DFT results

InAlAsSb (P3m1), +1.5% biaxial strain in the (10-10) plane
functional: HSE06
remark: doubtful: the step to a band edge, which was taken from another method's bands, may not hold here
computed band gap E_g: 0.42 eV

ordered Si0.5Ge0.5 (Cm, no. 8)
functional: PBE
atomic volume: 22.1 Å3/atom

hcp Pd (P63/mmc)
functional: PBEsol
density of states within about 0.2 eV of the Fermi energy: 2.301 states/eV per atom
mean Fermi speed: 2.549 10⁵ m/s
Hill-averaged shear modulus G_H: 44.75 GPa
Young's modulus E in the Hill approximation: 125.0 GPa
elastic stiffness coefficient c11: 279.8 GPa
elastic stiffness coefficient c12: 190.0 GPa
experiment: Pd (Fm-3m): Young's modulus = 121 GPa (isotropic mean value); Pd (fcc, Fm-3m): shear modulus = 50 GPa (293 K)

ZrSnSe4, sheet, on the lattice of ZrSnS4
functional: PBEsol
WF: 5.53 eV

SnTi3O8 (P3m1, no. 156)
functional: LDA
computed direct gap E_g,dir: 3.569 eV

W2Co2CS (Pmn2_1, no. 31), +2% strain applied along the [010] axis
functional: PBE
density of states within about 0.4 eV of the Fermi energy: 0.600 states/eV per atom
energy difference ΔE with respect to the unstrained lattice: 0.096 meV per atom
uniaxial stress (tension positive): 0.815 GPa

Sb3N5 (Cmcm, no. 63), -1.2% strain applied along the [001] axis
functional: PBEsol
computed direct gap E_g,dir: 0.471 eV

Cu2Co3Ni3 (P4mm, no. 99)
functional: SevenNet-l3i5 (machine-learned potential)
remark: without LO-TO splitting
highest-frequency Γ mode without LO–TO splitting: 306 cm⁻¹

Pb5SeTe4 (R-3m), -1.5% uniaxial strain along [11-20]
functional: PBEsol
remark: doubtful
hole effective mass (harmonic mean over directions): 0.102 m0

ordered MoS1.5Se0.25Te0.25 (Pm, no. 6)
functional: PBE+D3(BJ)
shortest Mo–neighbor distance in the first coordination shell: 2.393 Å
longest Mo–neighbour distance in the first coordination sphere: 2.700 Å

ordered Hf0.25Zr0.75Se2 (C222, no. 21)
functional: r²SCAN
volumetric mass density: 5.585 g/cm3
avg. NN distance r_NN: 2.653 Å
length of lattice vector a: 7.527 Å
cell length b: 11.38 Å
c-axis lattice parameter: 7.527 Å
average nearest-neighbor distance at the 3-coordinate Se site: 2.665 Å

ordered In0.5Ga0.25Al0.25N (I-4, no. 82), applied [100]–[001] shear of +4.5%
functional: PBE+D3(BJ)
energy difference ΔE with respect to the unstrained lattice: 9.632 meV per atom
τ_shear: 5.167 GPa

antifluorite K2Se (Fm-3m, no. 225), +3% biaxial strain parallel to (001), zero out-of-plane strain
functional: LDA
energy difference ΔE with respect to the unstrained lattice: 8.776 meV per atom
average in-plane normal stress (+ tensile, − compressive): 1.270 GPa

MgPb (Pmma, no. 51), +2% strain applied along the [010] axis
functional: PBE
remark: doubtful: the cell may not be fully relaxed
atomic volume: 26.9 Å3/atom

ordered Hg3Sb1.5As0.5 (R-3m, no. 166)
functional: PBEsol
remark: doubtful
density of states within about 0.2 eV of the Fermi energy: 0.474 states/eV per atom

cubic SrSnO3 (Pm-3m, no. 221)
functional: MACE-MPA-0 (machine-learned potential)
bulk modulus B: 140 GPa

Li2SrTa2Te7 (I4/mmm, no. 139)
functional: PBE
remark: doubtful: it includes the strain energy of another functional's geometry
formation energy per atom: -0.41 eV atom⁻¹

CaCl2-type CaBr2 (Pnnm), +1% uniaxial strain along [010], other dimensions held
functional: GLLB-SC
hole effective mass (harmonic mean over directions): 1.001 m0

Ruddlesden-Popper Sr2TiO4 (I4/mmm)
functional: revPBE
computed band gap E_g: 2.09 eV
experiment: band gap = 3.52 eV (powder, 295 K, diffuse reflectance)

TiMoCoAl (Pmmm, no. 47), ε_biax = +3% in the (010) plane
functional: PBE
length of lattice vector a: 3.301 Å
cell length b: 3.982 Å
c-axis lattice parameter: 4.412 Å
volumetric mass density: 6.577 g/cm3
avg. NN distance r_NN: 2.586 Å
shortest Co–neighbor distance in the first coordination shell: 2.586 Å

KMgBi (P4/nmm)
functional: PBEsol
remark: doubtful
hole effective mass (harmonic mean over directions): 0.143 m0

ScY2AlO6 (Cm, no. 8)
functional: PBE
volumetric mass density: 4.056 g/cm3
avg. NN distance r_NN: 1.981 Å
length of lattice vector a: 11.91 Å
cell length b: 3.345 Å
c-axis lattice parameter: 7.485 Å
conventional unit cell angle β: 108.3 deg

LiCuO2 (R-3m, no. 166)
functional: PBEsol
remark: not the ground state
maximum atom-resolved spin moment: 0.927 μB

Ba2SrSn3O9 (P4/mmm, no. 123), ε_biax = -3% in the (001) plane
functional: rigid-ion Morse (force field)
energy difference ΔE with respect to the unstrained lattice: 26.32 meV per atom
average in-plane normal stress (+ tensile, − compressive): -10.78 GPa